formula; space group; system; theory; result; lab value
wurtzite indium nitride; -; +4.5% shear strain between [1-100] and [0001]; HSE06; theoretical energy band gap 0.60 eV; unstrained InN (P63mc): band gap = 0.7 eV (300 K, direct)
intermetallic Nb₂Cr₃Mo; R3̄m; -0.5% biaxial strain in the (0001) plane; r2SCAN+SOC; "electronic density of states near the Fermi level (within about 0.2 eV) 1.037 states/eV per atom; strain energy per atom 0.595 meV per atom; average of the two in-plane principal stresses (tension taken as positive) -1.493 GPa"; -
2H-barium nickelate; -; -; PBEsol; formation energy -1.81 eV atom⁻¹; -
intermetallic Ca₅Mg; P6̄m2; -; HSE06; mean atomic volume 41.0 Å3/atom; -
intermetallic Pd₂AuSn₂; P3m1; at 3 GPa; PBEsol; theoretical energy band gap 0.00 eV; -
Mg₂Zn₂S₃Te; P3m1; -; PBEsol+U; mean atomic volume 22.6 Å3/atom; -
BaMg₂Ge₂ (barium magnesium germanide); I4/mmm; -; r2SCAN; mean atomic volume 24.7 Å3/atom; volume = 24.71 Å³/atom (diffraction)
ZnMoN₂ (zinc molybdenum nitride); P6₃/mmc; -; PBEsol+DMFT; "largest long-lived d-shell local moment in the paramagnetic state 0.063 μ_B; largest instantaneous d-shell moment m_inst 1.655 μ_B"; -